DFT-LDA run on antimony, (0001) surface slab, around 7 angstroms thick, outermost antimony swapped out for tin finished: work function = 4.59 eV
GGA-PBEsol run on D023 zirconium trialuminide(100), 6.0 Å thick film finished: work function = 4.35 eV; vs measured: ZrAl3 (phase not stated): work function 3.31 eV (1400 K, approximate)
rev-vdW-DF2 run on TaMoO4 in Pm, #6, nanosheet, 1-layer finished: work function = 7.53 eV
GGA-PBE run on tetragonal WSi2 in I4/mmm, (001) surface, 3.9 Å film finished: work function = 4.47 eV; vs measured: WSi2 (I4/mmm): work function 4.7 eV (approximate mid-value of reported values)
GGA-PBEsol run on MgAl5, (010) surface slab, around 7 Å thick, {110} surface in the parent cubic setting finished: work function = 3.93 eV
r²SCAN run on Cu3Ni(111) in Pm-3m, #221, 4.1 Å thick film finished: work function = 4.93 eV
GGA-PBE run on rock-salt hafnium carbide(110) in Fm-3m, #225, 13.0 Å thick film finished: work function = 3.55 eV; vs measured: HfC (Fm-3m): work function 4.63 eV
GGA-PBE run on La2Ni2In(101) in P4/mbm, #127, 5.2 Å thick film finished: work function = 2.62 eV
GGA-PBE run on ScNbN2Br2, C replacing N (site 2 of 2) in a sheet, dopant: C, 12.5% (remark: doubtful) finished: work function = 7.01 eV
GGA-PBE run on HfTa3 in Cmmm, (010) surface, 7.1 Å film finished: work function = 4.56 eV
GGA-PBE run on tantalum phosphide(11-20) in P-6m2, #187, 8.3 Å thick film finished: work function = 4.18 eV
GGA-PBE run on NiAs-type AlAs in P63/mmc, (11-20) surface, 9.4 Å film finished: work function = 5.18 eV
GGA-PBEsol run on Nb2CS2 in R-3m, #166, nanosheet, 3-layer slab finished: work function = 5.60 eV
optB88-vdW run on NiCu(11-20) in P-6m2, #187, 4.9 Å thick film finished: work function = 4.41 eV
r²SCAN run on B20 nickel monosilicide(001) in P213, #198, 6.7 Å thick film finished: work function = 4.67 eV; vs measured: NiSi (Pnma): work function 4.84 eV
HSE run on trigonal Te in P3221, (10-11) surface, 14.8 Å film finished: work function = 4.71 eV; vs measured: Te (A8, P3121): work function 4.73 eV (thermionic)
DFT-LDA run on CaFeCoP2(100) in I-4m2, #119, 5.7 Å thick film (remark: doubtful) finished: work function = 4.12 eV
GGA-PBEsol run on Nb2W2Mo(100) in C2/m, #12, 12.9 Å thick film finished: work function = 3.28 eV
DFT-LDA run on Ta2PdS6 in C2/m, #12, nanosheet, 2-layer slab finished: work function = 5.82 eV
GGA-PBE run on Ti2GeSi3(010) in P2/c, #13, 8.3 Å thick film finished: work function = 4.46 eV
GGA-PBEsol run on ZrTi2N3(10-10) in P-3m1, #164, 10.6 Å thick film finished: work function = 4.01 eV
r²SCAN run on TiMo in Cmmm, (010) surface, 13.8 Å film finished: work function = 4.77 eV
r²SCAN run on L12 Fe3Ga(111) in Pm-3m, #221, 6.3 Å thick film finished: work function = 4.76 eV
r²SCAN run on Hf2Sn2Se4Te3S, nanosheet (remark: doubtful) finished: work function = 5.79 eV